DFT results

DFT-PBEsol run on MoN2Ti in P63/mmc finished: elastic constant C33 = 799.0 GPa, elastic constant C44 = 240.0 GPa, Poisson's ratio (Hill average) = 0.224, longitudinal speed of sound in a polycrystal = 9.229 km/s, transverse speed of sound in a polycrystal = 5.503 km/s, elastic Debye temperature = 852.8 K
DFT-r2SCAN run on B3 beryllium selenide finished: theoretical band gap = 3.13 eV; vs lab value: band gap = 4.3 eV (adamantine, 300 K)
DFT-r2SCAN run on C6Ca in Pm-3m, cell parameters taken from CaB6 finished: theoretical band gap = 0.00 eV; vs lab value: unstrained C6Ca (R-3m): band gap = 0 eV (a metal, no gap)
PET-MAD-S 1.6 (machine-learned potential) run on B4PSb3 in P-43m finished: energy of mixing from BP and BSb in the F-43m structure = 95.31 meV/atom
DFT-PBE run on rutile GeO2 in P42/mnm finished: theoretical band gap = 1.24 eV; vs lab value: band gap = 4.6 eV (rutile)
DFT-PBEsol run on calcium magnesium nitride (CaMg2N2) in P-3m1 finished: theoretical smallest direct gap = 2.153 eV; vs lab value: band gap = 3.2 eV (trigonal P-3m1, powder, 300 K, diffuse reflectance)
GFN1-xTB (tight binding) run on Al4AsP3 in P-4m2 finished: volume = 21.5 Å³/atom
HSE06@PBE run on Na4ICl3 in Pm-3m finished: theoretical band gap = 5.65 eV
DFT-r2SCAN run on B2 MgAg in Pm-3m finished: electron-phonon coupling constant λ = 0.234, electrons' mean free path at 300 K = 26.02 nm
PET-OMAD-S (machine-learned potential) run on C2SiTi in P-4m2 finished: energy of formation = -0.04 eV/atom
WC run on elemental lithium (Li) in Im-3m, +1.6% biaxial strain parallel to (001) finished: density of states within about 0.2 eV of the Fermi level = 0.477 states/eV per atom, mean Fermi velocity = 8.366 10⁵ m/s, Drude plasma energy (mean over directions) = 6.748 eV, Drude plasma energy (in the basal plane) = 6.715 eV, Drude plasma energy (along c) = 6.813 eV, resistivity times mean free path, ρλ (mean over directions) = 9.346 10⁻¹⁶ Ω m²; vs lab value: unstrained Li (Im-3m): plasma energy = 6.4 eV (Drude fit to optical data), plasma energy = 6.4 eV (by fitting optical data)
PET-OMAD-S (machine-learned potential) run on Hg3Se4Zn in P-43m finished: volume = 27.0 Å³/atom